Calculated properties

Ra₂YPO₆ (Fm3̄m) / r²SCAN / εs 23.4
Rb₂TeS₂ (Cmc2₁), +2% biaxial strain in the (001) plane / r²SCAN / εs 8.7
LiNbRhGa (F4̄3m) / GGA-PBEsol (remark: doubtful) / εs 38.4
BaSr₃Sn₂Te₆ (Cm) / GGA-PBEsol (remark: doubtful) / εs 24.8
Cu₂AgC₃N₃S₃ (Cm) / GGA-PBEsol / εs 5.8
ScAlF₆ (Fm3̄m), on the lattice of YAlF6 / r2SCAN+D3(BJ) / εs 7.8
Ga₂AlNP₂ (I4̄m2) / GGA-PBEsol (remark: doubtful) / εs 14.4
RbNbS₂ (P6̄m2) / GGA-PBEsol (remark: doubtful) / εs 12.4
MgHgZn₂S₄ (P4̄m2) / GGA-PBEsol (remark: doubtful) / εs 11.0
TaNbCo₂Ge₂ (P4̄m2) / LDA / εs 30.8
Mg3Hf3Ir3InGa2 (Imm2) / GGA-PBEsol (remark: doubtful) / εs 35.5
LaScTa2O8 (C2) / GGA-PBEsol / εs 32.4
LaInSe₃ (Pnma) / r²SCAN (remark: doubtful) / εs 26.9
Zn₃GaAlO₆ (R3m) / GGA-PBEsol / εs 12.0
KAuICl (Cm) / GGA-PBEsol / εs 4.1
MgSiO₃ (R32) / GGA-PBEsol / εs 10.4; vs lab value: MgSiO3 (phase not stated): static permittivity 6 (ceramic, at 1 MHz)
NaAlAsH (P6₃mc), +1% uniaxial strain along [11-20] / r²SCAN / εs 10.1
alpha-GaN, +3% biaxial strain in the (11-20) plane / r²SCAN / εs 10.7; vs lab value: unstrained GaN (P63mc): static permittivity 9 (300 K)
CsCdTlCl₆ (P312), -1.5% biaxial strain in the (0001) plane / r²SCAN / εs 6.8
Mg2SnGeN4 (Pc) / r²SCAN / εs 9.2
CdZn₂Te₃ (Cmc2₁) / GGA-PBEsol (remark: doubtful) / εs 11.3
RbCsNa₂SeS (Imm2) / GGA-PBEsol / εs 9.6
Mg4ZnS5 (I4/m) / r2SCAN+D3(BJ) / εs 24.3
Rb2CaThO4 (P2/m), +2.4% biaxial strain in the (010) plane / GGA-PBEsol / εs 16.6
In₃Ga₂P₅ (Imm2) / GGA-PBEsol (remark: doubtful) / εs 13.9
TiSi₂O₆ (P3̄1m) / LDA / εs 24.4
rock-salt SrO (Fm3̄m) / GGA-PBEsol / εs 19.2; vs lab value: static permittivity 13.3 (273 K, dielectric measurement at 2 MHz)
Cs₂Li₄BiSb (Pmm2) / GGA-PBEsol (remark: doubtful) / εs 12.1
MgZn3STeSe2 (Pmm2) / GGA-PBEsol (remark: doubtful) / εs 9.9
MgV₂O₆ (C2/m), -2.4% uniaxial strain along [100] / GGA-PBEsol (remark: doubtful: a label or description may not fit the structure that was computed) / εs 12.1
LiAg₂Ga₃O₆ (C2/m) / r²SCAN / εs 11.1
Na3AlP2 (Ibam) / GGA-PBEsol / εs 16.9